Simulation summary

r²SCANh run on P-phase sodium metaniobate (No. 57) finished: cell parameter a = 5.488 Å, lattice constant b = 5.565 Å, c-axis length = 15.409 Å [lab value: a = 3.915 Å (perovskite, on the paper's own axes)]
RPBE run on LaAuSb2 (lanthanum gold antimonide) (No. 129) finished: cell parameter a = 4.518 Å, c-axis length = 10.724 Å [lab value: a = 4.436, c = 10.432 Å (diffraction)]
r²SCANh run on lacunar spinel GaS8V4 (No. 216) finished: average volume per atom = 18.2 Å³ per atom [lab value: volume 17.34 Å³/atom (diffraction)]
PBE0 run on α-scandium finished: elastic stiffness constant C33 = 143 GPa, elastic stiffness constant C44 = 41.8 GPa, elastic stiffness constant C66 = 38.0 GPa [lab value: C33 106.9 GPa (α, hcp, 300 K), C44 27.7 GPa (hcp, single crystal, 298 K), C66 26.8 GPa (hcp, single crystal, 298 K)]
r²SCAN run on B3 aluminium antimonide finished: electronic contribution to the dielectric constant = 10.2 [lab value: electronic permittivity 10.2 (optical dielectric constant)]
r²SCAN+D3 run on triclinic CuWO4 (P-1) finished: formation energy from the elements = -1.79 eV atom⁻¹ [lab value: formation enthalpy -1105 kJ/mol (298 K)]
RPBE run on alpha-tricadmium diphosphide finished: cell parameter a = 8.979 Å, c-axis length = 12.626 Å [lab value: a = 8.746, c = 12.28 Å (tetragonal)]
PBE run on Y-Ga compound YGa (No. 63) finished: cell parameter a = 4.344 Å, lattice constant b = 10.912 Å, c-axis length = 4.073 Å [lab value: a = 4.302, b = 10.86, c = 4.073 Å (on the paper's own axes)]
r²SCAN+D3 run on fluorite-type plumbous fluoride finished: calculated smallest direct band-gap energy E_g,dir = 5.07 eV [lab value: band gap 5.0 eV (cubic)]
vdW-DF3-opt2 run on α-manganese(II) molybdate (remark: in its own antiferromagnetic order) finished: total magnetic moment per atom = 0.00 μ_B/atom
CAM-B3LYP run on zircon-type LuVO4 (I41/amd), on the r2SCAN structure finished: calculated VBM–CBM gap = 7.61 eV [lab value: band gap 3.76 eV (optical absorption)]
revPBE run on phenacite (beryllium orthosilicate) finished: B_0 = 167 GPa [lab value: bulk modulus 201 GPa (phenakite, single crystal, isothermal, single-crystal XRD compression)]
AM05 run on Heusler Co2SnTi finished: average volume per atom = 13.5 Å³ per atom [lab value: volume 13.96 Å³/atom (diffraction)]
HSEsol run on EuIrGe3 (europium iridium germanide) (No. 107) finished: shear modulus (isotropic average) = 54.1 GPa, E (polycrystalline average) = 139 GPa, isotropic Poisson's ratio = 0.285, elastic stiffness constant C11 = 191 GPa, elastic stiffness constant C12 = 46.6 GPa, elastic stiffness constant C13 = 76.5 GPa
HSEsol run on hexagonal InSc3 (No. 194) finished: spin moment per Sc atom = 0.40 μB [lab value: ordered moment 0.051 μB (for Sc, magnetisation)]
r²SCAN run on CdCl2 (cadmium dichloride) (No. 166) (remark: without LO-TO splitting) finished: highest phonon wavenumber at q = 0 (without LO–TO splitting) = 223 cm⁻¹
revPBE+D3 run on T′-phase neodymium copper oxide finished: cell parameter a = 3.959 Å, c-axis length = 12.222 Å [lab value: a = 3.945, c = 12.174 Å (T' (Nd2CuO4 type), polycrystal, oxygen content 3.95 by TGA, powder XRD)]
LDA run on C14 Laves phase Cr2Ti finished: formation energy from the elements = -0.09 eV atom⁻¹
PBE0 run on defect chalcopyrite cadmium indium telluride finished: average volume per atom = 36.3 Å³ per atom [lab value: volume 34.10 Å³/atom (diffraction)]
HSE06 run on layered perovskite strontium pyroniobate (No. 36) finished: cell parameter a = 3.941 Å, lattice constant b = 27.030 Å, c-axis length = 5.727 Å [lab value: a = 3.933, b = 26.726, c = 5.683 Å (on the paper's own axes)]
r²SCAN0 run on NdN (Fm-3m) finished: formation energy from the elements = -1.65 eV atom⁻¹ [lab value: formation enthalpy -327 kJ/mol, or -1.69 eV/atom (rock salt)]
BEEF-vdW run on rock-salt NaCl (No. 225) finished: average volume per atom = 23.3 Å³ per atom [lab value: volume 21.99 Å³/atom (293 K, diffraction)]
vdW-DF2 run on rock-salt lithium fluoride finished: v_L = 7.20 km s⁻¹, transverse elastic wave velocity = 4.32 km s⁻¹, T_Debye = 691 K [lab value: longitudinal speed of sound 7.144 km/s (rock salt, 295 K, adiabatic, Hill average from single-crystal constants, ultrasonic pulse), transverse speed of sound 4.285 km/s (rock salt, 297 K, adiabatic, Hill average from single-crystal constants, resonance), Debye temperature 732 K (calorimetric, low-temperature limit)]
B3LYP run on TeCl4 (C2/c) (remark: it relaxed far from the starting structure) finished: calculated VBM–CBM gap = 4.63 eV